{"compound": "H4B2O4", "space_group": "P21/c", "method": "r2SCANh", "volume per atom [Å^3/atom]": 9.0, "observed": "volume 8.98 Å³/atom (273 K, diffraction)"}
{"compound": "alpha-Zr", "space_group": "P63/mmc", "method": "r2SCAN+D3", "volume per atom [Å^3/atom]": 23.1, "observed": "volume 23.28 Å³/atom (diffraction)"}
{"compound": "TlAgSe2", "space_group": "P-31m", "method": "vdW-DF3-opt2", "volume per atom [Å^3/atom]": 28.2, "observed": "volume 28.01 Å³/atom (diffraction)"}
{"compound": "orthorhombic CaSiN2", "method": "RPBE", "volume per atom [Å^3/atom]": 12.7, "observed": "volume 12.11 Å³/atom (150 K, diffraction)"}
{"compound": "CsCl-type CsAu", "space_group": "Pm-3m", "method": "GGA-PBE", "volume per atom [Å^3/atom]": 41.8, "observed": "volume 38.60 Å³/atom (293 K, diffraction)"}
{"compound": "Ba2GdInSe5", "space_group": "Cmc21", "method": "r²SCAN", "volume per atom [Å^3/atom]": 30.6, "observed": "volume 29.57 Å³/atom (153 K, diffraction)"}
{"compound": "RbOs2O6 β-pyrochlore", "method": "r2SCANh", "volume per atom [Å^3/atom]": 14.2, "observed": "volume 14.34 Å³/atom (2 K, diffraction)"}
{"compound": "SbF3", "space_group": "Ama2", "method": "optB88-vdW", "volume per atom [Å^3/atom]": 16.0, "observed": "volume 16.76 Å³/atom (diffraction)"}
{"compound": "Nb2C", "space_group": "Pnma", "method": "r2SCAN0", "volume per atom [Å^3/atom]": 13.8}
{"compound": "L21 Pd2HfGa", "method": "OFR2", "volume per atom [Å^3/atom]": 15.9}
{"compound": "FeB-type YNi", "method": "DFT-LDA", "volume per atom [Å^3/atom]": 18.6, "observed": "volume 20.34 Å³/atom (diffraction)"}
{"compound": "orthorhombic ZnSb", "space_group": "Pbca", "method": "rVV10", "volume per atom [Å^3/atom]": 25.9, "observed": "volume 24.41 Å³/atom (diffraction)"}
{"compound": "CsGdHgSe3", "space_group": "Cmcm", "method": "B3LYP", "volume per atom [Å^3/atom]": 34.9, "observed": "volume 30.58 Å³/atom (153 K, diffraction)"}
{"compound": "Cs2Ag2TiS4", "space_group": "P42/mcm", "method": "vdW-DF-cx", "volume per atom [Å^3/atom]": 26.7, "observed": "volume 27.35 Å³/atom (153 K, diffraction)"}
{"compound": "OsGe2", "space_group": "C2/m", "method": "GGA-PBE", "volume per atom [Å^3/atom]": 16.1}
{"compound": "HfGeO4", "space_group": "I41/a", "method": "PBE+D3", "volume per atom [Å^3/atom]": 10.5, "observed": "volume 10.34 Å³/atom (diffraction)"}
{"compound": "YbAl2", "space_group": "Fd-3m", "method": "PET-OMATPES (a learned potential that was trained on r2SCAN), at its own relaxed structure and not DFT's", "volume per atom [Å^3/atom]": 19.7}
{"compound": "HoRh2", "space_group": "Fd-3m", "method": "r2SCAN+D3", "volume per atom [Å^3/atom]": 17.1, "observed": "volume 17.06 Å³/atom (diffraction)"}
{"compound": "V2CAs", "space_group": "P63/mmc", "method": "SCAN", "volume per atom [Å^3/atom]": 11.6}
{"compound": "HfAu3", "space_group": "Pmmn", "method": "revPBE", "volume per atom [Å^3/atom]": 18.7}
{"compound": "CuP2", "space_group": "P21/c", "method": "optB88-vdW", "volume per atom [Å^3/atom]": 16.5, "observed": "volume 16.14 Å³/atom (diffraction)"}
{"compound": "scheelite LiYF4", "method": "SCAN", "volume per atom [Å^3/atom]": 11.8, "observed": "volume 11.93 Å³/atom (diffraction)"}
{"compound": "TeCl4", "space_group": "C2/c", "method": "SCAN", "volume per atom [Å^3/atom]": 30.9, "observed": "volume 30.23 Å³/atom (diffraction)"}
{"compound": "1T-TiTe2", "space_group": "P-3m1", "method": "PBE+D3", "volume per atom [Å^3/atom]": 25.2, "observed": "volume 26.76 Å³/atom (diffraction)"}